SevenNet-0+D3(BJ) (machine-learned potential) run on Ba₂S₃ (space group I4₁md, no. 109), +1.5% uniaxial deformation along [001] finished: E_strain = 1.009 meV per atom, uniaxial stress (tension positive) = 0.741 GPa
PBEsol0 run on beta-germanium nitride, +1.5% uniaxial deformation along [0001] finished: computed electronic band gap = 4.13 eV
DFT-PBE run on ordered Hf₀.₂₅Zr₀.₂₅Ti₀.₅Se₂ (space group C222, no. 21), (010)-plane biaxial strain: -2.25% finished: computed electronic band gap = 0.00 eV
DFT-PBE run on tetragonal LaOCl (space group P4/nmm), +3% biaxial strain in the (100) plane (remark: without LO-TO splitting) finished: highest-frequency Γ mode without LO–TO splitting = 444 cm^-1
GFN1-xTB (tight binding) run on Ga3PAs2 (space group Cm), Cm order with 50% unlike pairs finished: volume per atom = 23.4 Å^3/atom
HSE06@PBE run on WMoS2Te2, sheet, +2.4% biaxial strain in its plane finished: ionization potential = 5.24 eV
SevenNet-l3i5+D3(BJ) (machine-learned potential) run on wurtzite CuI (space group P63mc) finished: volume per atom = 26.4 Å^3/atom; vs measured: volume 28.51 Å³/atom (diffraction)
DFT-PBE run on copper(I) chloride (CuCl) (space group Fm3̄m, no. 225) finished: volumetric mass density = 4.821 g cm⁻³, mean nearest-neighbor separation = 2.574 Å, lattice constant a = 5.148 Å, smallest separation between any copper atom and another atom = 2.574 Å; vs measured: CuCl (cubic, F-43m): density 4.14 g/cm³ (298 K)
PET-OMat-S (machine-learned potential) run on RuCo7 (space group Cmm2) finished: volume per atom = 11.1 Å^3/atom
MACE-MPA-0 (machine-learned potential) run on BiTaSe₄ (space group Cmmm, no. 65) (remark: without LO-TO splitting) finished: highest-frequency Γ mode without LO–TO splitting = 216 cm^-1
DFT (LDA) run on 6H-SiC (space group P63mc), started as P63mc (form 2) finished: computed electronic band gap = 1.96 eV; vs measured: band gap 3.05 eV (6H)
DFT-PBEsol run on Li4Fe3CoO8 (space group R-3m), -1% uniaxial strain along [0001] finished: spin polarization near the Fermi level = 0.31 %, max. atomic spin moment ms = 3.574 μ_B